rev-vdW-DF2 run on AlAuInCa (space group Cmc21) finished: electronic density of states near the Fermi level (within about 0.2 eV) = 0.345 states/eV per atom
LDA run on WZnO4 (space group P2/c) finished: volume = 10.6 Å³ per atom; vs measured: volume = 11.07 Å³/atom (293 K, diffraction)